DFT results

Mo2BC in Cmcm; DFT-HSE06; lattice parameter along the a axis 3.078 angstrom; length of lattice vector b 17.312 angstrom; unit-cell edge length c 3.043 angstrom
nickel niobate (NiNb<sub>2</sub>O<sub>6</sub>) in Pbcn, orthorhombic; RPBE; magnetic moment per atom 0.22 μB/atom
CdCl2 in R-3m; PET-MAD (a learned potential that was trained on r2SCAN), at its own relaxed structure and not DFT's; average volume per atom 25.8 Å³/atom [observed: volume 24.94 Å³/atom (diffraction)]
Sc<sub>5</sub>Ge<sub>3</sub> in P6<sub>3</sub>/mcm, hexagonal; r2SCAN0; lattice parameter along the a axis 7.916 angstrom; unit-cell edge length c 5.889 angstrom [observed: a = 7.94, c = 5.88 Å (hexagonal)]
Cu2Sb in P4/nmm; DFT-PBEsol; average volume per atom 15.8 Å³/atom [observed: volume 16.28 Å³/atom (diffraction)]
HoIr in Pm-3m, cubic; DFT-PBEsol; E<sub>f</sub> -0.82 eV/atom [observed: formation enthalpy -161 kJ/mol, or -0.836 eV/atom (298 K, high temperature calorimetry)]
rubidium hexafluorozirconate (Rb<sub>2</sub>ZrF<sub>6</sub>) in P-3m1, trigonal; rVV10; average volume per atom 17.2 Å³/atom [observed: volume 17.60 Å³/atom (diffraction)]
beta-lead fluoride; BLYP; optical dielectric constant 3.20 [observed: electronic permittivity 2.9 (fluorite, approximate value)]